Computed values

When a (110)-oriented orthorhombic MgGa2GeN4 surface (Pmn2_1, #31) is calculated with band alignment in G0W0 (on r²SCAN's bands) (remark: about 0.6 eV more on a face of like energy), the E_vac − E_VBM (G0W0, lowest-energy surface) is 6.58 eV and the EA (G0W0) is 2.58 eV.
When a (01-18)-oriented rhombohedral CdInPS surface (R3m, #160) is calculated with band alignment in G0W0 (on r²SCAN's bands), the E_vac − E_VBM (G0W0, lowest-energy surface) is 6.36 eV and the EA (G0W0) is 4.66 eV.
We ran band alignment in G0W0 (on r²SCAN's bands) on a (0001)-oriented rhombohedral aluminum carbide surface (R-3m, #166) and found that its E_vac − E_VBM (G0W0, lowest-energy surface) is 5.00 eV and its EA (G0W0) is 2.60 eV.
We ran band alignment in G0W0 (on r²SCAN's bands) on a (01-12)-oriented rhombohedral magnesium cyanamide surface (R-3m, #166) and found that its E_vac − E_VBM (G0W0, lowest-energy surface) is 7.18 eV and its EA (G0W0) is 0.46 eV.
We ran G₀W₀@r²SCAN, with the vacuum from r²SCAN on the (111) surface of ZrSnO4 (P2/c) (remark: about 0.4 eV less on a face of like energy) and found that its E_vac − E_VBM (G0W0, lowest-energy surface) is 8.83 eV and its E_vac − E_CBM (G0W0, most stable face) is 3.13 eV.
When a (010)-oriented orthorhombic ZnInAsSe surface (Pmn2_1, #31) is calculated with band alignment in G0W0 (on r²SCAN's bands), the E_vac − E_VBM (G0W0, lowest-energy surface) is 5.84 eV and the EA (G0W0) is 4.70 eV.
When a (101)-oriented orthorhombic potassium barium phosphate surface (Pnma, #62) is calculated with band alignment in G0W0 (on r²SCAN's bands) (remark: about 1.2 eV less on a face of like energy), the E_vac − E_VBM (G0W0, lowest-energy surface) is 7.79 eV and the EA (G0W0) is -0.58 eV.
When a (001)-oriented monoclinic Al7BN8 surface (Cm, #8) is calculated with band alignment in G0W0 (on r²SCAN's bands) (remark: from the mean of two faces 0.7 eV apart), the E_vac − E_VBM (G0W0, lowest-energy surface) is 7.50 eV and the EA (G0W0) is 1.66 eV.
We ran band alignment in G0W0 (on r²SCAN's bands) on a (010)-oriented monoclinic Ba3LaV3O12 surface (Cm, #8) and found that its E_vac − E_VBM (G0W0, lowest-energy surface) is 7.99 eV and its E_vac − E_CBM (G0W0, most stable face) is 2.16 eV.
We ran band alignment in G0W0 (on r²SCAN's bands) on a (011)-oriented monoclinic Ca2P2Se6 surface (P2_1/c, #14) (remark: about 0.4 eV more on a face of like energy) and found that its E_vac − E_VBM (G0W0, lowest-energy surface) is 6.63 eV and its EA (G0W0) is 2.98 eV.
We ran band alignment in G0W0 (on r²SCAN's bands) on the (10-10) surface of Al4SnC4 (P63mc) (remark: a learned potential puts a cut that couldn't be used 0.39 J/m² lower) and found that its E_vac − E_VBM (G0W0, lowest-energy surface) is 5.34 eV and its EA (G0W0) is 3.72 eV.
When a (0001)-oriented rhombohedral barium phosphate surface (R-3m, #166) is calculated with G₀W₀@r²SCAN, with the vacuum from r²SCAN, the E_vac − E_VBM (G0W0, lowest-energy surface) is 6.17 eV and the E_vac − E_CBM (G0W0, most stable face) is -2.11 eV.
When the (0001) surface of AlSiTe3 (P-31m) is calculated with band alignment in G0W0 (on r²SCAN's bands), the E_vac − E_VBM (G0W0, lowest-energy surface) is 6.21 eV and the EA (G0W0) is 4.37 eV.
When the (100) surface of Ba2O(SeO4) (P21/c) is calculated with band alignment in G0W0 (on r²SCAN's bands), the E_vac − E_VBM (G0W0, lowest-energy surface) is 5.51 eV and the EA (G0W0) is 1.10 eV.
We ran band alignment in G0W0 (on r²SCAN's bands) on a (010)-oriented monoclinic KBi5Nb4O18 surface (Cm, #8) (remark: from the mean of two faces 2.6 eV apart) and found that its E_vac − E_VBM (G0W0, lowest-energy surface) is 6.63 eV and its EA (G0W0) is 2.40 eV.
We ran band alignment in G0W0 (on r²SCAN's bands) on a (110)-oriented tetragonal MgHgSi2P4 surface (I-4, #82) (remark: from the mean of two faces 0.4 eV apart) and found that its E_vac − E_VBM (G0W0, lowest-energy surface) is 6.31 eV and its EA (G0W0) is 4.00 eV.
When a (10-10)-oriented wadeite-type Rb2HfSi3O9 surface is calculated with band alignment in G0W0 (on r²SCAN's bands), the E_vac − E_VBM (G0W0, lowest-energy surface) is 8.62 eV and the E_vac − E_CBM (G0W0, most stable face) is 0.53 eV.
We ran band alignment in G0W0 (on r²SCAN's bands) on the (100) surface of Cs2(OH)Cl (P21/m) and found that its E_vac − E_VBM (G0W0, lowest-energy surface) is 6.86 eV and its EA (G0W0) is 0.25 eV.
When the (111) surface of Ag2CdSiTeS3 (Cm) is calculated with band alignment in G0W0 (on r²SCAN's bands) (remark: a learned potential puts a cut that couldn't be used 0.06 J/m² lower), the E_vac − E_VBM (G0W0, lowest-energy surface) is 6.24 eV and the EA (G0W0) is 4.56 eV.
When a (0001)-oriented trigonal Ga2SeS surface (P-3m1, #164) is calculated with band alignment in G0W0 (on r²SCAN's bands), the E_vac − E_VBM (G0W0, lowest-energy surface) is 6.52 eV and the EA (G0W0) is 3.91 eV.
We ran band alignment in G0W0 (on r²SCAN's bands) on the (0001) surface of CsK2Ho(PO4)2 (P-3m1) (remark: 4f levels left out) and found that its E_vac − E_VBM (G0W0, lowest-energy surface) is 7.58 eV and its E_vac − E_CBM (G0W0, most stable face) is -0.85 eV.
When the (001) surface of HoClF2 (P42/mnm) is calculated with band alignment in G0W0 (on r²SCAN's bands) (remark: 4f levels left out), the E_vac − E_VBM (G0W0, lowest-energy surface) is 11.71 eV and the E_vac − E_CBM (G0W0, most stable face) is 2.46 eV.
In experiments on MoS2 (2H monolayer, P63/mmc), the ionisation energy is 6.02 eV (monolayer, UPS). In experiments on MoS2 (P63/mmc), the electron affinity is 4 eV. We ran band alignment in G0W0 (on r²SCAN's bands) on a (0001)-oriented 2H-molybdenum disulfide surface (P6_3/mmc, #194) and found that its E_vac − E_VBM (G0W0, lowest-energy surface) is 5.95 eV and its EA (G0W0) is 4.55 eV.
When a (111)-oriented monoclinic mercury tungstate surface (C2/c, #15) is calculated with band alignment in G0W0 (on r²SCAN's bands), the E_vac − E_VBM (G0W0, lowest-energy surface) is 8.65 eV and the E_vac − E_CBM (G0W0, most stable face) is 4.57 eV.